Within DFT (r2SCAN), Al19Ti3Zr2Sc4 (P4/mmm, No. 123) is found to have a bulk modulus of 100 GPa.

Within DFT (r2SCAN), AlNiSm3O7 (P63, No. 173) is found to have a shear modulus of 71 GPa and a Young's modulus of 180 GPa.

A H interstitial defect (H_i) in calcium gallate (P21/c, No. 14) was studied in derived from HSE06, and from the study of a defect (r2SCAN, against HSE06's band edges), where its formation energy of H⁺ at hydrogen's donor level equals 1.75 eV.

Within r2SCAN, against HSE06's band edges, a H interstitial defect (H_i) in NbZrScSi3O12 (I41md, No. 109) is found to have a defect's donor level, below the conduction-band bottom of 0.81 eV, a defect's deepest level, from the nearer band edge of 0.81 eV and a formation energy of interstitial H⁺ at the valence-band top, from H2 gas of -2.06 eV.

Within DFT (r2SCAN), Ga6Ru2Ba (I4/mmm, No. 139) is found to have a formation energy of -0.36 eV/atom.

Within DFT (r2SCAN), WTa3SiB4 (Pmmn, No. 59) is found to have a shear modulus of 212 GPa and a Young's modulus of 513 GPa.

Within DFT (r2SCAN), LaB7C3N4 (P63/m, No. 176) is found to have a bulk modulus of 127 GPa.

Within r2SCAN+rVV10, CdAcAsSe (Pmmn, No. 59) is found to have a bulk modulus of 62 GPa.

Within r2SCAN+U, Cu2CoMnO4 (P2/m) is found to have a bulk modulus of 153 GPa.

Within DFT (r2SCAN), B8 magnesium telluride is found to have a formation energy of -1.00 eV/atom. As measured, MgTe (phase not stated) has a formation enthalpy of -209.3 kJ/mol (298.15 K).

Within r2SCAN+U+rVV10, the (10-1) face of vanadium dioxyfluoride (C2/c, No. 15) (remark: may be polar) is found to have a surface energy of 1.42 J/m2.

IrNaO3 (Cmcm, No. 63) was studied in DFT (r2SCAN), where its bulk modulus equals 110 GPa.

Within DFT-PBEsol, the (100) face of ThSr2Si4O12 (P4/nbm, No. 125) (different surface termination) (remark: may be polar) is found to have a surface energy of 2.18 J/m2.

AuSb16F47 (Cm) was studied in hybrid DFT (HSE06), where its calculated band gap equals 3.23 eV.

Within r2SCAN+U, copper metaborate (I-4, No. 82) is found to have a volume of 8.2 Å³/atom. Experiment gives CuB2O4 (I-42d) a volume of 8.90 Å³/atom (diffraction).

Within hybrid DFT (HSE06), PbSb2P6O22 (R-3, No. 148) is found to have a calculated band gap of 2.15 eV.

Ba15LaAcSn15O48 (P1) was studied in B3LYP, where its volume equals 14.8 Å³/atom.

Within r2SCAN+rVV10, the (001) face of Mo3MnCa3NaO16 (P-4, No. 81) (remark: from the mean of two faces 0.4 eV apart) is found to have a semilocal ionisation energy of 7.55 eV and a semilocal electron affinity of 6.26 eV.

Within hybrid DFT (HSE06), TiFeBa2O6 (I4/mmm, No. 139) is found to have a calculated least direct gap of 1.90 eV.

Within DFT (r2SCAN), Ca3N4 (C2/m, No. 12) is found to have a calculated band gap of 0.00 eV.

Ba3GeO (R-3) was studied in r2SCAN+rVV10, where its calculated band gap equals 0.00 eV. In the lab, Ba3GeO (orthorhombic inverse perovskite, Pnma) shows a band gap of 0.58 eV (ceramic, 300 K, diffuse reflectance).

Zn7GeF16 (Pm) was studied in r2SCAN+rVV10, where its net magnetic moment equals 0.00 μB/atom.

The (010) face of Zn3Se2S (Cc, No. 9) was studied in r2SCAN+rVV10, where its surface energy equals 0.59 J/m2.

Within hybrid DFT (HSE06), Ga9Sb7Se9 (R3, No. 146) is found to have a calculated band gap of 1.26 eV.

Within r2SCAN+rVV10, the (001) surface of Pd3Pb2Te2 (Pmmn) is found to have a surface energy of 0.32 J/m2.

SnZnK2O4 (I-4, No. 82) was studied in hybrid DFT (HSE06), where its calculated band gap equals 3.55 eV.

The (01-1) face of Be8Zn8Ge16PN31 (P1, No. 1) was studied in DFT (r2SCAN), where its surface energy equals 1.90 J/m2.

Nb3LiO6 (P63/mcm, No. 193) was studied in DFT (r2SCAN), where its bulk modulus equals 104 GPa.

AlCu5PdAs2 (R3m, No. 160) was studied in DFT (r2SCAN), where its calculated band gap equals 0.00 eV.

Ti2Te3S (P-3m1, No. 164) was studied in r2SCAN+rVV10, where its volume equals 25.6 Å³/atom.

GeS (Pmmn) was studied in hybrid DFT (HSE06), where its calculated least direct gap equals 1.68 eV and its calculated band gap with spin-orbit coupling equals 1.11 eV. In experiments on GeS (Pnma), the smallest direct gap is 1.59 eV (single crystal, 295 K, photoreflectance). In experiments on GeS (orthorhombic layered, Pnma), the band gap is 1.69 eV (80 K, optical absorption).

Within hybrid DFT (HSE06), LiVSiS3 (P-31m) is found to have a calculated band gap of 3.33 eV.